Benchmark for C21H15NO8 (P1)

Volume: calculated: r2SCAN+rVV10 9.44 Å³/atom | lab: 10.15 Å³/atom (294 K, diffraction)